According to hybrid DFT (HSE06), Al3GaO6 (space group Ia-3) has an average volume per atom of 9.0 Å³ per atom.

According to hybrid DFT (HSE06), AlBe2Si3O5N3 (space group Pm) has a calculated minimum direct band gap of 5.15 eV.

According to r2SCAN+U, CaTi2O4-type magnesium chromite has a MFP above which phonons contribute half of κL at 600 K from the Boltzmann transport equation with r²SCAN+U of 13.7 nm and a relative weight of four-phonon processes in the scattering of heat-conducting phonons at 600 K (r2SCAN+U Boltzmann transport) of 19.1 %.

At the Boltzmann equation in PET-MAD, on a structure that the potential relaxed and DFT didn't level, CuAgRbCsO2 (space group P4/mmm) (temperature: 300) shows a Tr(κL)/3 at 300 K (BTE, ML interatomic potential) of 0.75 W m⁻¹ K⁻¹, a lattice thermal conductivity (LTC) along the highest-LTC direction, MLFF-based BTE, 300 K of 0.82 W m⁻¹ K⁻¹, a lattice contribution to the thermal conductivity at 300 K, minimized over direction (Boltzmann equation, ML interatomic potential) of 0.71 W m⁻¹ K⁻¹, a max-to-min anisotropy ratio of the phonon thermal conductivity at 300 K from BTE calculations with a machine-learned force field of 1.15, a κL,avg (300 K, isotopically pure, BTE, MLIP) of 0.75 W m⁻¹ K⁻¹ and a mean ratio of phonon linewidth to phonon frequency at 300 K from the Boltzmann equation with MLIP force constants of 5.70 %.

According to r2SCAN+U, of the electrons alone, at long wavelengths, Ti3Cu3Li5GeO12 (space group P-1) has a RI of 2.235 and a linear birefringence of 0.244.

According to revTPSS, Re4TiN3 (space group P-6m2) has an E_form of -0.45 eV per atom.

According to r2SCAN, with independent particles, Re3H (space group R-3c) has a 365 nm k value of the film of 3.51 and a Re(ñ) of the film at 365 nm of 4.44.

At the DFT (r2SCAN) level, the (102) surface of KCu4Se3 (space group P4/mmm) shows a WF of 4.58 eV.

According to hybrid DFT (HSE06), platinum disulfide (PtS2) (space group Fd-3m) has an E_form of -0.44 eV per atom. In experiments on PtS2 (P-3m1), the formation enthalpy is -26 kcal/mol, or -0.376 eV/atom (298 K).

At the hybrid DFT (HSE06) level, Bi12PbO20 sillenite shows a calculated minimum direct band gap of 3.35 eV, a crystal density of 9.17 g cm⁻³ and a decomposition energy ΔEd (compound minus competing phases) of 14 meV atom⁻¹.

According to r2SCAN+rVV10, Ge5S18 (space group P2) has a static dielectric constant ε0 of 6.2.

At the DFT (r2SCAN) level, Mn3SbTe2 (space group Cm) shows an E_form of -0.31 eV per atom.

According to hybrid DFT (HSE06), layered RhLiO2 has a HSE06 hole complexity factor of 5.8, a smallest principal hole effective mass (HSE06) of 2.64 m₀, a HSE06 hole effective mass along the heaviest direction of 4.40 m₀, a HSE06 minimum direct VB1–VB2 splitting near the VBM of 0.66 eV, an assured HSE06 complexity factor for holes of 5.8 and an assured hole density-of-states effective mass (HSE06) of 9.86 m₀.

At the DFT (PBEsol) level, a Tc2MoSi(1 0 2) slab (space group P4/mmm) shows a WF of 4.84 eV.

At the Boltzmann equation in PET-MAD, on a structure that the potential relaxed and DFT didn't level, Be2GeO4 (space group R-3) (temperature: 300) shows a wave-like tunneling fraction of κL at 300 K from the Boltzmann transport equation with a machine learning potential of 1.78 %, a fraction of the scattering of heat-carrying phonons arising from four-phonon (4ph) processes at 300 K in a Boltzmann transport calculation with a machine learning interatomic potential (MLIP) of 2.9 %, a phonon mean-free-path at a normalised accumulated thermal conductivity of 0.5 at 300 K (Peierls–Boltzmann equation, ML interatomic potential) of 237.4 nm, a phonon thermal conductivity along a at 300 K from the BTE with MLIP force constants of 25.86 W m⁻¹ K⁻¹, a κ_lat along the b axis at 300 K from the phonon Boltzmann equation with a machine-learned potential of 25.86 W m⁻¹ K⁻¹ and a c-axis phonon thermal conductivity κph at T = 300 K (Boltzmann transport equation, MLFF) of 39.77 W m⁻¹ K⁻¹.

According to rev-vdW-DF2, silicon monoselenide (SiSe) (space group Cmcm) has a calculated energy band gap of 0.00 eV.

At the an optimally tuned hybrid (PBE-based) level, VTcN4H4 (space group Pmma) shows a tuned short-range Hartree–Fock exchange fraction of 8.3 % and a quadratic spread of the Wannier function used to tune the functional of 3.56 Å².

At the Boltzmann equation in PET-MAD, on a structure that the potential relaxed and DFT didn't level, germanium dioxide (GeO2) (space group C2/c) (temperature: 300) shows a Tr(κL)/3 at 300 K (BTE, ML interatomic potential) of 4.71 W m⁻¹ K⁻¹, a lattice thermal conductivity (LTC) along the highest-LTC direction, MLFF-based BTE, 300 K of 6.67 W m⁻¹ K⁻¹, a lattice contribution to the thermal conductivity at 300 K, minimized over direction (Boltzmann equation, ML interatomic potential) of 3.24 W m⁻¹ K⁻¹, a max-to-min anisotropy ratio of the phonon thermal conductivity at 300 K from BTE calculations with a machine-learned force field of 2.06, a κL,avg (300 K, isotopically pure, BTE, MLIP) of 4.75 W m⁻¹ K⁻¹ and a mean ratio of phonon linewidth to phonon frequency at 300 K from the Boltzmann equation with MLIP force constants of 1.94 %. Experimentally, GeO2 (P42/mnm) has a thermal conductivity of 52.9 W/(m K) (film, 1100 nm, along c, 300 K, time-domain thermoreflectance).

According to hybrid DFT (HSE06), WTiZnO6 (space group P1) has a net magnetization of 0.00 μB per atom.

At the r2SCAN+rVV10 level, In3SeS3 (space group R-3m) shows a width of the spectral range with hyperbolic behavior of 0.00 eV, a CIELAB chroma of 2, a CIE 1976 lightness (L*) of 61, a redness (a*) of -1, a color coordinate b* of 1 and a solar absorptance of a flat surface of 70 %.

According to strained cells' stresses (r2SCAN+rVV10), BiKCs2 (space group P63/mmc) (temperature: 600, bands: hse06, carriers: holes, doping: 19) has a longitudinal elastic constant cl (input to AMSET) of 19 GPa.

At the hybrid DFT (HSE06) level, Ga2Pd2O7 (space group P2/m) shows a calculated minimum direct band gap of 1.88 eV.

According to r2SCAN+rVV10, α-tin telluride has an average volume per atom of 31.9 Å³ per atom. In experiments on SnTe (Fm-3m), the volume is 31.11 Å³/atom (diffraction).

At the DFT (r2SCAN) level, a Mg13LuCaLiSe15S(11-20) slab (space group R3m) shows a surface formation energy of 0.81 J/m2.